[M06] Zn3V2O8 [Cmce]: calculated widest band gap in the vicinity of the Fermi level = 5.120 eV, calculated highest occupied to lowest unoccupied eigenvalue gap = 5.120 eV [experiment: band gap 2.96 eV (powder, UV-vis absorption edge with integrating sphere)]
[SevenNet-l3i5 (machine-learned potential)] GaPd2Mn [#139], neutral palladium vacancy (VPd), 32-atom cell, from the pure elements: E_form = 1.24 eV